tetragonal Rb4TaNb3N8 (rubidium tantalum niobium nitride) (space group No. 81) / r²SCAN / volume 19.6 Å³/atom
SmOF (space group R-3m) / GGA-PBEsol / volume 13.9 Å³/atom
UHg2 (space group P6/mmm) / PET-OMat-S (machine-learned potential) / volume 23.4 Å³/atom; vs lab value: volume = 23.00 Å³/atom (diffraction)
NiFe (space group Pm-3m) / r²SCAN / volume 11.4 Å³/atom; vs lab value: NiFe (P4/mmm): volume = 11.49 Å³/atom (diffraction)